LiRuF6 (R-3) by HSE (remark: without LO-TO splitting) → ω_max(Γ) 690 cm-1
Ga3InP3As (Amm2, no. 38), -0.5% uniaxial deformation along [001] by GFN1-xTB (tight binding) (remark: without LO-TO splitting) → ω_max(Γ) 337 cm-1
ordered Sr0.2Ca0.8O (C2/m, no. 12) by r²SCAN (remark: without LO-TO splitting) → ω_max(Γ) 477 cm-1
Ga3InTe3Se (P3m1, no. 156), under biaxial strain of +1.5% in the (0001) plane, other dimensions fixed by r2SCAN+D3(BJ) (remark: without LO-TO splitting) → ω_max(Γ) 284 cm-1
Al3Pt4La (R-3m, no. 166), under biaxial strain of +2.25% in the (11-20) plane, other dimensions fixed by r²SCAN (remark: without LO-TO splitting) → ω_max(Γ) 329 cm-1
ScGa2AlN4 (Pmm2) by r2SCAN+D3(BJ) (remark: without LO-TO splitting) → ω_max(Γ) 740 cm-1
cubic Cs2NaAlF6 (Fm-3m) by HSE (remark: without LO-TO splitting) → ω_max(Γ) 524 cm-1
MgCdSTe (Pmm2, no. 25), ε_biax = -0.75% in the (100) plane by GGA-PBEsol (remark: without LO-TO splitting) → ω_max(Γ) 328 cm-1
Na2SiSeO6 (R3, no. 146), under biaxial strain of +2.25% in the (11-20) plane, other dimensions fixed by r²SCAN (remark: without LO-TO splitting) → ω_max(Γ) 763 cm-1
HgAu2GeTe4 (I-42m, no. 121) by r²SCAN (remark: without LO-TO splitting) → ω_max(Γ) 206 cm-1
Mo3Ge4Si2 (C222, no. 21) by GGA-PBEsol (remark: without LO-TO splitting) → ω_max(Γ) 373 cm-1
Al2InP3 (Imm2, no. 44) by PET-OMAD-S (machine-learned potential) (remark: without LO-TO splitting) → ω_max(Γ) 433 cm-1
BiLaO2S (I4mm, no. 107) by MACE-MPA-0+D3(BJ) (machine-learned potential) (remark: without LO-TO splitting) → ω_max(Γ) 460 cm-1
B2 AlRu, ε_biax = -1.5% in the (110) plane by HSE (remark: without LO-TO splitting) → ω_max(Γ) 349 cm-1
CrGeSTe (R-3m, no. 166) by GGA-PBEsol (remark: without LO-TO splitting) → ω_max(Γ) 217 cm-1
Au3V (P4/mmm, no. 123) by PET-MAD-S 1.6 (machine-learned potential) (remark: not the ground state; without LO-TO splitting) → ω_max(Γ) 241 cm-1
CuMgBa2 (R3m, no. 160) by HSE (remark: without LO-TO splitting) → ω_max(Γ) 204 cm-1
CrPb4 (Im-3m) by GAM (remark: not the ground state; without LO-TO splitting) → ω_max(Γ) 151 cm-1
Hf3Si4C7 (R3m, no. 160) by r²SCAN (remark: without LO-TO splitting) → ω_max(Γ) 867 cm-1
Ni2NbMg (P4/mmm, no. 123) by GGA-PBEsol (remark: without LO-TO splitting) → ω_max(Γ) 288 cm-1
ordered Zr0.5Ti0.5Te2 (P2/m, no. 10) by rVV10 (remark: without LO-TO splitting) → ω_max(Γ) 230 cm-1
ordered In0.2Al0.8Sb (I-4, no. 82) by r²SCAN (remark: without LO-TO splitting) → ω_max(Γ) 310 cm-1
AlTi2 (P6_3/mmc, no. 194) by r²SCAN (remark: without LO-TO splitting) → ω_max(Γ) 364 cm-1
PbO2 (Pnnm, no. 58) by r²SCAN (remark: without LO-TO splitting) → ω_max(Γ) 637 cm-1; vs experiment: PbO2 (P42/mnm): highest zone-centre phonon 653 cm⁻¹ (Raman)
CuSr6N (C2/m, no. 12) by r²SCAN (remark: without LO-TO splitting) → ω_max(Γ) 271 cm-1
Ni2TaB2 (I4/mmm, no. 139) by SevenNet-l3i5 (machine-learned potential) (remark: without LO-TO splitting) → ω_max(Γ) 815 cm-1
CoLaP (I4_1md, no. 109), constrained to the LaRhP lattice by r²SCAN (remark: without LO-TO splitting) → ω_max(Γ) 294 cm-1
famatinite Cu3SbS4, ε_biax = +2.4% in the (100) plane by optB88-vdW (remark: without LO-TO splitting) → ω_max(Γ) 282 cm-1; vs experiment: Cu3SbS4 (I-42m): highest zone-centre phonon 344 cm⁻¹ (film, Raman)
GaY2Si2 (Immm, no. 71) by HSE12s (remark: without LO-TO splitting) → ω_max(Γ) 391 cm-1
Co4MoTi5 (P4/mmm, no. 123), ε_biax = +1.5% in the (110) plane by r²SCAN (remark: without LO-TO splitting) → ω_max(Γ) 326 cm-1
Ti3Ir2NiAl3 (P-62m) by MACE-MPA-0 (machine-learned potential) (remark: without LO-TO splitting) → ω_max(Γ) 295 cm-1
VZn3 (Pm-3m) by GGA-PBEsol (remark: without LO-TO splitting) → ω_max(Γ) 280 cm-1